Within DFT-r2SCAN, monoclinic ordered Hf0.5Zr0.5O2 [#7] is found to have a theoretical maximum bandgap in the neighbourhood of the Fermi energy of 4.501 eV and a theoretical energy gap between occupied and unoccupied states of 4.501 eV.

C substituting for N (C_N) (site 4 of 4) in rhombohedral Ge2 N4 Si1 [#160] (12.5% C-doped) was studied in DFT-HSE06 (remark: doubtful), where its theoretical maximum bandgap in the neighbourhood of the Fermi energy equals 1.410 eV, its total spin magnetic moment of the cell equals 0.994 μ_B and its maximum atom-resolved spin moment equals 0.311 μ_B.

Within vdW-DF-cx, a neutral Se antisite on the Hg site (Se_Hg) in trigonal Cd2 Hg1 S2 Se1 [#156] (biaxially strained by +1.6% in the (0001) plane (ordered-cell indices), supercell of 24 atoms) is found to have a theoretical maximum bandgap in the neighbourhood of the Fermi energy of 0.283 eV and a theoretical energy gap between occupied and unoccupied states of 0.283 eV.

Within PBE0, the neutral O self-interstitial (O_i) in orthorhombic Ge1 O8 Si2 Sn1 [#35] (periodic cell with 24 atoms) is found to have a theoretical maximum bandgap in the neighbourhood of the Fermi energy of 5.404 eV and a theoretical energy gap between occupied and unoccupied states of 5.404 eV.

Within DFT-PBEsol, monoclinic Cr1 Mn2 O4 [#15] is found to have a theoretical maximum bandgap in the neighbourhood of the Fermi energy of 0.277 eV and a theoretical energy gap between occupied and unoccupied states of 0.277 eV.

Within HSE03, Cu2ScAlO4 [P2/m] is found to have a theoretical maximum bandgap in the neighbourhood of the Fermi energy of 3.179 eV and a theoretical energy gap between occupied and unoccupied states of 3.179 eV.

Within SCAN, rutile tin dioxide [#136] is found to have a theoretical maximum bandgap in the neighbourhood of the Fermi energy of 1.125 eV and a theoretical energy gap between occupied and unoccupied states of 1.125 eV. In the lab, it shows a band gap of 3.5 eV (n-type electrode).

Within HSE06@PBE, Bi2Sb2S3Te3 [Cm] is found to have a theoretical maximum bandgap in the neighbourhood of the Fermi energy of 0.552 eV and a theoretical energy gap between occupied and unoccupied states of 0.552 eV.

Within PBE+D3(BJ), 2H-MoS2 [P63/mmc] (under +1% of biaxial strain in the (0001) plane) is found to have a theoretical maximum bandgap in the neighbourhood of the Fermi energy of 0.760 eV and a theoretical energy gap between occupied and unoccupied states of 0.760 eV.

Within LAK, orthorhombic F2 I1 Na1 O2 [#63] is found to have a theoretical maximum bandgap in the neighbourhood of the Fermi energy of 5.087 eV and a theoretical energy gap between occupied and unoccupied states of 5.087 eV.

Within HSE06@PBE, rutile germanium dioxide (at a (001) biaxial strain of -2%) is found to have a theoretical maximum bandgap in the neighbourhood of the Fermi energy of 3.662 eV and a theoretical energy gap between occupied and unoccupied states of 3.662 eV. Measurements on unstrained GeO2 (rutile, P42/mnm) find a band gap of 4.68 eV (10 K, optical absorption).

Within DFT-HSE06, the neutral Ge vacancy (V_Ge) in orthorhombic Ge1 O4 Ti1 [#65] (periodic cell with 24 atoms) is found to have a theoretical maximum bandgap in the neighbourhood of the Fermi energy of 1.653 eV, a theoretical energy gap between occupied and unoccupied states of 1.494 eV, a total spin magnetic moment of the cell of 4 μ_B and a maximum atom-resolved spin moment of 0.935 μ_B.

Within AM05, magnesium oxide is found to have a theoretical maximum bandgap in the neighbourhood of the Fermi energy of 4.836 eV and a theoretical energy gap between occupied and unoccupied states of 4.836 eV. Experimentally, MgO (Fm-3m) has a band gap of 8.0 eV (rock-salt, approximate value).

Within rVV10, neutral H at an interstitial site (H_i) in trigonal Cd1 Hg1 Mg1 S3 [#156] (periodic cell with 24 atoms) is found to have a theoretical maximum bandgap in the neighbourhood of the Fermi energy of 0.660 eV and a theoretical energy gap between occupied and unoccupied states of 0.000 eV.

Within HSE03, tetragonal cobalt gallate [#141] is found to have a theoretical maximum bandgap in the neighbourhood of the Fermi energy of 3.016 eV, a theoretical energy gap between occupied and unoccupied states of 3.016 eV and a maximum atom-resolved spin moment of 2.698 μ_B. When CoGa2O4 (spinel, Fd-3m) is measured, the band gap is 3.55 eV.

Within DFT-PBEsol, the neutral O self-interstitial (O_i) in calcite-type iron borate [#167] (periodic cell with 40 atoms) is found to have a theoretical maximum bandgap in the neighbourhood of the Fermi energy of 0.592 eV and a theoretical energy gap between occupied and unoccupied states of 0.592 eV.